Crystal; Space group; System; Theory; Remark; Result; experimental value
ordered ZnS₀.₆Se₀.₄; R3m; (11-20) slab, 5.8 Å thick film; GGA-PBE; -; electron affinity χ 3.29 eV; -
VZrCN; P3m1; P_N defect, 11.1% P doping; GGA-PBE; -; "average DOS within approximately ±0.4 eV of the Fermi level 0.647 states/eV per atom; spin polarization near EF 0.03 %; total magnetic moment per cell 0.133 Bohr magnetons; largest local spin magnetic moment μ_spin 0.012 Bohr magnetons"; -
BiSb3Se2Te4; Cm; sheet, 1 layer; PBE+D3; doubtful: it includes the strain energy of another functional's geometry; ΔEf -0.15 eV atom⁻¹; -
ordered Sc₀.₅In₀.₅N; R-3m; Ti_In defect, 25% Ti doping, in-plane biaxial strain of +1.6%, (0001) orientation (pseudocubic {111}); GGA-PBEsol; doubtful; "total magnetic moment per cell 0.217 Bohr magnetons; largest local spin magnetic moment μ_spin 0.107 Bohr magnetons"; -
C49 TiSi₂; Cmcm; (001) slab, 8.9 Å thick film; GGA-PBEsol; -; average DOS within approximately ±0.2 eV of the Fermi level 0.347 states/eV per atom; -
BiSbTe₃; C2/m; freestanding sheet, layer count 1; PBE+D3(BJ); -; electron affinity χ 4.24 eV; -
Ni₂Cu₃; C2/m; -; GGA-PBEsol; -; ΔEf 0.02 eV atom⁻¹; -
Pb2SSe; R-3m; neutral S vacancy, 28-atom cell; HSE06@PBE; -; "computed widest DOS gap near the Fermi level EF 0.488 eV; computed E_LUMO − E_HOMO 0.488 eV"; undoped PbS0.5Se0.5 (alloy, Fm-3m): band gap 0.33 eV (300 K)
CuAl₃; P-3m1; Ge_Al defect (next to 9 Al and 3 Cu), 1 out of 27; LDA; doubtful: it includes the strain energy of another functional's geometry; energy of substitution 0.52 eV; -
BPS₄; I-4; (100) slab, 10.6 Å thick film; LDA; -; electron affinity χ 3.23 eV; -
AlBN2; -; sheet; GGA-PBEsol; -; "mean nearest-neighbour distance 1.535 Å; vertical distance between the top and bottom atoms 0.000 Å; B–neighbour distance averaged over the 3 closest atoms 1.507 Å; Al–neighbour distance averaged over the 3 closest atoms 1.759 Å"; -
Y2AlGa3N6; P1; -; PET-OMat-S (machine-learned potential); -; "GH 65.75 GPa; Hill-averaged Young's modulus 172.0 GPa; ω_max(Γ) of the simulation cell 677.1 cm-1; energy relative to the composition-weighted average of YAl₂N₃ and YGa₂N₃ in their Cmc21 forms 0.302 meV per atom; ν (Hill average) 0.308; polycrystalline longitudinal sound velocity 6.761 km s⁻¹"; -
InGaSb2; P3m1; (11-20) surface, 8.9 Å film; HSE; -; computed bandgap energy 1.48 eV; bulk Ga0.5In0.5Sb (alloy, F-43m): band gap 0.34 eV
ordered Mg₀.₇₅Zn₀.₂₅O; Pm-3m; -; revPBE; -; computed bandgap energy 2.14 eV; -
HfSiC₂; R3m; (11-20) slab, 9.9 Å thick film; GGA-PBE; -; γ_surf 1.36 J m⁻²; -
YAlO₃; R-3c; Cd_Al defect, 1 out of 8; MACE-MPA-0 (machine-learned potential); -; energy of substitution 7.81 eV; -